DFT results

Crystal; Symmetry; Case; Functional; Enthalpy of formation [eV per atom]; observed
SbAsTe; Pc; -; r2SCAN+D4; 0.04; -
DyRh4In3; No. 123; -; r²SCAN; -0.70; -
Tl4MoO5; No. 159; -; r²SCAN; -1.31; -
Tl2AgScF6; Fm-3m; -; r²SCAN; -2.73; -
CsTaB2O6; Pmn21; -; r²SCAN; -2.79; -
NaAlO2; Pna21; -; GGA-PBEsol; -2.60; formation enthalpy = -1133 kJ/mol (298 K)
Li8Bi2O7; No. 12; -; r²SCAN; -1.76; -
AlB2-type CaGa2; -; -; r²SCAN; -0.58; CaGa2 (P63/mmc): formation enthalpy = -116 kJ/mol (give or take 0.05, at 298 K, by liquid-gallium solution calorimetry)
La3O3TeI; No. 129; -; r2SCAN+rVV10; -3.25; -
rhombohedral Cr2S3; No. 148; -; r²SCAN; -1.04; Cr2S3 (phase not stated): formation enthalpy = -110 kcal/mol, or -0.954 eV/atom (298 K)
Sc2AsS; No. 123; -; r²SCAN; -1.88; -
CdC6I2; No. 186; -; r2SCAN+rVV10; -0.23; -
MgPuO2(OH)4·2H2O; No. 1; -; r2SCAN+rVV10; -1.64; -
Pd4B; No. 21; treated as non-magnetic; r²SCAN; -0.17; -
Ni2B; No. 140; -; r²SCAN; -0.29; formation enthalpy = -63.8 kJ/mol, or -0.22 eV/atom (tetragonal, 298 K)
Sr2GdTaO6; I4/m; -; r²SCAN; -3.40; -
LuMn6Al6; No. 44; -; r²SCAN; -0.30; -
Ni2RhAl3; No. 123; -; GGA-PBEsol; -0.80; -
KAgHgTeSe; No. 36; -; r2SCAN+rVV10; -0.56; -
MgZr5; No. 166; -; r²SCAN; 0.05; -
SiBO3F; No. 4; -; r2SCAN+rVV10; -2.86; -
La3Bi5O8Te4; No. 99; -; r2SCAN+D4; -1.87; -
TlCu3O2; No. 164; -; r²SCAN; -0.49; -
CuAl2-type Cr2B; -; -; r²SCAN; -0.22; -